DFT results

2H-molybdenum sulfide selenide; GW (G0W0@r2SCAN); computed smallest valence-to-conduction band separation at the same k-point: 1.94 eV; quasiparticle residue at the top of the valence band: 0.74; quasiparticle weight at the conduction band minimum: 0.76; computed band gap with SOC: 1.28 eV; computed minimum vertical band gap in the presence of SOC: 1.88 eV; vs measured: MoSeS (P3m1): optical gap = 1.68 eV (film, 1 layer, photoluminescence)
BaRhOF₄ (Pbcm); DFT-HSE06; max abs(m) in Rh atomic spheres: 0.50 μ_B; max abs(m) in O atomic spheres: 0.30 μ_B